Calculated properties

[DFT-PBEsol] Mn4Be3S6Se (R3m): volume = 18 Å³/atom
[SevenNet-l3i5 (machine-learned potential)] LiCu8 (I4/mmm): volume = 12 Å³/atom
[DFT (LDA)] CaWF6 (Fm-3m): volume = 18 Å³/atom
[mBEEF] A15 Cr3Ge: volume = 11 Å³/atom
[DFT (LDA)] W3Ir (Pm-3n): volume = 15 Å³/atom
[AM05] CaPt2ZnGe (P4/nmm): volume = 18 Å³/atom
[rev-vdW-DF2] N (P63/mmc), -2% biaxial strain parallel to (0001) (remark: doubtful: two programs disagree under rev-vdW-DF2): volume = 21 Å³/atom
[PET-OMAD-S (machine-learned potential)] Sr2CaPBi (P4/mmm), at 6 GPa: volume = 30 Å³/atom
[vdW-DF-cx] C14H10Cl4FeO2S7 (P-1), at 4 GPa: volume = 12 Å³/atom; vs observed: C14H10Cl4FeO2S7 (P-1) at ambient pressure: volume = 14.71 Å³/atom (296 K, diffraction)
[Stillinger-Weber (force field)] Cd3HgTe4 (Fmm2): volume = 34 Å³/atom
[DFT-PBEsol] Re3SnS4Te4 (R3m): volume = 24 Å³/atom
[DFT-r2SCAN] MgHg2ZnSe4 (R3m): volume = 27 Å³/atom
[DFT-PBEsol] Sr2IrO4 (P4/mmm), -1% biaxial strain parallel to (100): volume = 15 Å³/atom; vs observed: unstrained Sr2IrO4 (I41/acd): volume = 13.89 Å³/atom (diffraction)
[GFN1-xTB (tight binding)] NiAs-type AlP, -2.25% biaxial strain parallel to (11-20): volume = 17 Å³/atom
[r²SCAN+D3(BJ)] C7H5NO5 (P-1), +0.75% biaxial strain in the (001) plane: volume = 10 Å³/atom; vs observed: unstrained C7H5NO5 (P-1): volume = 10.21 Å³/atom (298 K, diffraction)
[DFT-PBEsol] Mo2As3 (C2/m), uniaxial strain ε = -1% along [001]: volume = 17 Å³/atom
[SG4] Nb2Mo2AgCu3 (P4mm): volume = 15 Å³/atom
[DFT-HSE06] BaAl2Ga2O7 (P63/m), at 3 GPa: volume = 12 Å³/atom
[DFT-r2SCAN] NbW2Ge2Si4 (Fmm2), uniaxial strain ε = -0.75% along [010]: volume = 14 Å³/atom
[MACE-MPA-0 (machine-learned potential)] BaPdSe3 (P63/mmc): volume = 26 Å³/atom
[r²SCAN+D3(BJ)] Si4GeSn3 (P3m1), -0.8% biaxial strain parallel to (0001): volume = 25 Å³/atom
[DFT (LDA)] V4WC4P (R-3m): volume = 10 Å³/atom
[DFT-PBEsol] Ta7Ni6 (R-3m): volume = 14 Å³/atom
[MACE-MPA-0 (machine-learned potential)] MgHg3S2Se2 (R3m): volume = 28 Å³/atom